First-principles data

[HSE06@PBE] orthorhombic ordered InCl0.5Br0.5 (Amm2): calculated smallest direct gap = 1.639 eV
[r2SCAN+D3(BJ)] berndtite (tin disulfide) (P-3m1): calculated smallest direct gap = 2.153 eV; vs experimental value: smallest direct gap 2.88 eV (CdI2 type, single crystal, forbidden direct transitions, optical absorption)
[r2SCAN0] orthorhombic perovskite calcium titanate, uniaxial strain ∥ [001]: +0.5%: calculated smallest direct gap = 4.942 eV; vs experimental value: unstrained CaTiO3 (orthorhombic perovskite, Pnma): smallest direct gap 3.5 eV (Gamma-Gamma, approximate)
[PBE+D3(BJ)] trigonal AlBN2 (P-3m1), pressure: 2 GPa: calculated smallest direct gap = 1.829 eV
[GW (G0W0 from PBE)] WSSe (P-6m2): calculated smallest direct gap = 1.441 eV; vs experimental value: WSSe (alloy, P63/mmc): optical gap 1.77 eV (1 layer, micro-photoluminescence peak)
[DFT (PBE)] rhombohedral CaB2PtO6 (R-3), +0.5% equibiaxial strain in (10-10): calculated smallest direct gap = 2.349 eV
[HSEsol] cubic La2ScBiO6 (Fm-3m): calculated smallest direct gap = 1.927 eV
[GW (G0W0 from PBE)] B1 silver bromide: calculated smallest direct gap = 3.609 eV; vs experimental value: AgBr (phase not stated): smallest direct gap 4.44 eV (4.2 K, exciton peak plus binding energy, optical absorption)
[HSE06 hybrid DFT] Ga2S3 (R-3c): calculated smallest direct gap = 1.443 eV; vs experimental value: Ga2S3 (Cc): band gap 2.8 eV
[HSE06@PBE] rhombohedral ordered Mg0.5Zn0.5O (R-3m), -1% equibiaxial strain in (0001): calculated smallest direct gap = 4.614 eV; vs experimental value: Mg0.5Zn0.5O (alloy, P63mc): band gap 4.5 eV (film)
[PBE0@PBE] trigonal ordered Mg0.5Zn0.5S0.25Se0.75 (P3m1), +1% equibiaxial strain in (0001), other strain components zero: calculated smallest direct gap = 3.574 eV
[DFT-LDA] trigonal LaYLu2O6 (P-3m1): calculated smallest direct gap = 3.154 eV